First-principles data

| Formula | Space group | System | Functional | Remark | Result | experiment |
|---|---|---|---|---|---|---|
| CaLaZnIn | - | (110) film, about 8 Å thick | DFT-PBEsol | - | lattice parameter a 5.333 Å; lattice parameter b 7.542 Å; mean nearest-neighbor separation 3.162 Å; thickness between the outermost atoms 5.490 Å | - |
| CrSi | P4/nmm | - | DFT-r2SCAN | - | lattice parameter a 3.006 Å; lattice constant c 5.119 Å; density 5.750 g/cm^3; mean nearest-neighbor separation 2.423 Å; minimum nearest-neighbour distance 2.423 Å | CrSi (cubic, P213): density = 5.43 g/cm³ (theoretical density) |
| Nb5Se2 | I4/mmm | - | rVV10 | - | mean density of states in a window of roughly ±0.2 eV centred on EF 0.829 states/eV per atom | - |
| Ti₃TaAl₂C₂ | P3m1 | substitutional silver on the titanium site (Ag_Ti) (site 2 of 3), on 1 of 12 sublattice sites | DFT-HSE06 | - | energy of substitution 4.41 eV | - |
| Y6Rh5Cu | Cmmm | (010) surface, 7.2 Å film | N12 | doubtful | mean density of states in a window of roughly ±0.2 eV centred on EF 0.689 states/eV per atom | - |
| LuTaO₄ | C2/m | - | DFT-r2SCAN | - | theoretical direct band gap 4.680 eV | - |
| RuAl₂ | I4/mmm | substitutional magnesium on the ruthenium site (Mg_Ru), on 1 of 9 sublattice sites | DFT-HSE06 | - | theoretical maximum gap around the Fermi energy 0.486 eV; theoretical HOMO-LUMO gap 0.486 eV | undoped RuAl2 (Fddd): band gap = 0.3 eV (polycrystal, 95% dense, Arrhenius fit of resistivity above 500 K) |
| B2 MoW | Pm3̄m | substitutional lead on the molybdenum site (Pb_Mo), 25% Pb doping | DFT-HSE06 | - | mean density of states in a window of roughly ±0.4 eV centred on EF 0.631 states/eV per atom | - |